{"compound": "B2 Mo0.5W0.5", "method": "PBE", "DOS near EF (about ±0.4 eV) [states/eV per atom]": 0.539, "ΔE_mix vs. Im-3m Mo and Im-3m W [meV atom⁻¹]": -10.21}
{"compound": "β-Si3N4", "system": "(0001) surface plane, d_slab = 7.3 Å", "method": "SevenNet-0+D3(BJ) (machine-learned potential)", "E_surf [J m⁻²]": 3.04, "measured": "Si3N4 (phase not stated): mean surface energy = 1.8 J/m² (clean powder)"}
{"compound": "Sn2Hf4SiGeO16", "space_group": "Pmmm, orthorhombic", "method": "HSE06", "calculated band gap Eg [eV]": 3.51}
{"compound": "NbAs2", "space_group": "C2/m, monoclinic", "system": "(100) surface plane, d_slab = 16.4 Å", "method": "HSEsol", "workfunction [eV]": 4.86}
{"compound": "Ga3N2P", "space_group": "P3m1, trigonal", "method": "PBEsol", "cell length a [angstrom]": 3.384, "c lattice constant [angstrom]": 16.92}
{"compound": "alpha-TiCl3", "space_group": "R-3, rhombohedral", "system": "free-standing 2D crystal, 1 layer thick", "method": "LDA", "DOS near EF (about ±0.2 eV) [states/eV per atom]": 0.830, "near-EF spin polarization [%]": 99.17, "maximum atom-resolved spin moment [μB]": 0.737}
{"compound": "LiO", "space_group": "P-62m", "system": "neutral Li vacancy (site 1 of 2), 36-atom cell", "method": "PBEsol", "calculated largest energy gap near the Fermi level [eV]": 2.054, "calculated ε(lowest unoccupied) − ε(highest occupied) [eV]": 0.000, "measured": "undoped LiO (P63/mmc): optical gap = 3.0 eV (powder, 295 K, UV/Vis diffuse reflectance)"}
{"compound": "zincblende AlAs", "space_group": "F-43m, cubic", "system": "(110) surface plane, d_slab = 10.1 Å", "method": "PBE+D3(BJ)", "EA [eV]": 4.56, "measured": "AlAs (zincblende, F-43m): electron affinity = 3.5 eV (298 K)"}
{"compound": "Pt7Li", "space_group": "Fm-3m, cubic", "system": "Ni substitutional on Pt (next to 2 Li and 10 Pt), 1 in every 28 substituted", "method": "PBEsol", "DOS near EF (about ±0.4 eV) [states/eV per atom]": 0.992}
{"compound": "Sr4SeS3", "space_group": "Pm-3m", "method": "SevenNet-l3i5+D3(BJ) (machine-learned potential)", "VRH shear modulus G [GPa]": 26.86, "VRH Young's modulus [GPa]": 68.42, "highest zone-center phonon frequency of the computed cell [1/cm]": 192.3, "energy relative to the composition-weighted average of SrS and SrSe in their Fm-3m forms [meV atom⁻¹]": 10.21, "polycrystalline Poisson's ratio ν (Hill average)": 0.274, "polycrystalline P-wave velocity [km s⁻¹]": 4.678}
{"compound": "ordered CuI0.25Br0.75", "space_group": "P-43m, cubic", "method": "PBEsol+U", "remark": "doubtful: it includes the strain energy of another functional's geometry", "energy relative to the composition-weighted average of CuI and CuBr in their F-43m forms [meV atom⁻¹]": 5.673}
{"compound": "omega-Zr", "space_group": "P6/mmm, hexagonal", "method": "AM05", "DOS near EF (about ±0.2 eV) [states/eV per atom]": 1.004, "average vF [10⁵ m/s]": 3.266}